DFT results

crystal, symmetry, system, method, remark, result, experiment
In5Hf6Sb, Cmmm, -, PET-OMat-S (machine-learned potential), -, lowest q = 0 optical phonon frequency ν_opt (minus sign if imaginary) 64.55 cm^-1, -
AgAu3La2Si4, P-4m2, "indium replacing gold (InAu) (5-fold site), 1 in 12", HSEsol, -, mean density of states in a window of roughly ±0.4 eV centred on E_F 0.239 states/eV per atom, -
Cu2USi2, I4/mmm, -, PBEsol, -, mean atomic volume 15 A^3/atom, volume = 15.75 Å³/atom (diffraction)
In4S3Se3, Pm, "sheet, 1 layer", rVV10, doubtful: the gap is so narrow that the bands may be inverted, direction-averaged hole mass m_h (harmonic mean) 0.424 mₑ, -
ZrTi2CrN4 (11-20) surface, R3m, 4.6 Å film, BLYP, doubtful: it includes the strain energy of another functional's geometry, surface energy 2.3 J/m^2, -
A15 RhCr3, Pm-3n, -, vdW-DF-cx, -, mean density of states in a window of roughly ±0.4 eV centred on E_F 1.407 states/eV per atom, -
Zn2HgCdTe4, I-4, -, PBEsol, -, CBM effective mass 0.04 mₑ, -
Au3Pd2La2, C2/m, "neutral interstitial boron (B_i), 28-atom cell, from the pure elements", HSE06, doubtful: it includes the strain energy of another functional's geometry, defect formation enthalpy ΔH_f 1.7 eV, -
Hf3GeO8, P2/m, "neutral vacant hafnium site (VHf) (site 1 of 2), 24-atom cell", r2SCAN, -, total spin moment per cell 4 μ_B; highest spin magnetic moment among all atomic sites 0.825 μ_B, -
CoPtNi3, I4mm, "(110) surface, 7.3 Å film", TM, -, net spin moment 0.8 μ_B/atom, -
YGe2NbO6, Amm2, -, r2SCAN, -, E_form -2.4 eV/atom, -
Mo2TaTi, P4mm, "neutral molybdenum on the titanium site (MoTi), 32-atom cell, from the pure elements", r2SCAN, -, defect formation enthalpy ΔH_f -0.4 eV, -